Calculated properties

ZrNbB4 [Pmmm], 1 + 1 superlattice by LDA => volume 9 A^3/atom
VCr₃SeS₅ [P1] by HISS (remark: not the ground state) => volume 18 A^3/atom
AgZn₂InSe₄ [I4̄2m], -3% equibiaxial strain in (001) by SCAN0 => volume 24 A^3/atom
HfTiZr₂N [Pmmm] by PBEsol => volume 17 A^3/atom
Sr₃Ca₃SnS₈ [R3̄m], [112̄0] axis strained uniaxially by +1.5% by PBEsol => volume 26 A^3/atom
Zr5Co4Cu [P4/mmm] by SG4 => volume 16 A^3/atom
Ba₂CaSeO₆ [Fm3̄m] by LDA => volume 13 A^3/atom
Sr5MgSe4S2 [C2/m] by PBEsol => volume 27 A^3/atom
Mg₂CdCuS₄ [R3m] by HSE06 => volume 18 A^3/atom
Pd [Fm3̄m], -1.6% equibiaxial strain in (110) by mBEEF => volume 15 A^3/atom; vs observed: unstrained Pd (Fm-3m): volume = 14.71 Å³/atom (diffraction)
KNa₂ZnH₅ [Immm], -1.5% equibiaxial strain in (001) by PBEsol => volume 12 A^3/atom
Sn3Se4Te2 [P3m1], at 2 GPa by r²SCAN+D3(BJ) => volume 27 A^3/atom
NbHf3C4 [Pmmm] by vdW-DF2 => volume 13 A^3/atom
SrCuGa3 [I4mm] by rSCAN (remark: doubtful: the cell isn't fully relaxed) => volume 20 A^3/atom
Li2Hg2TeSe [C2/m] by PET-MAD-S 1.6 (machine-learned potential) => volume 27 A^3/atom
Ni₂CuSn [I4/mmm] by r2SCAN => volume 13 A^3/atom; vs observed: Ni2CuSn (Fm-3m): volume = 13.05 Å³/atom (diffraction)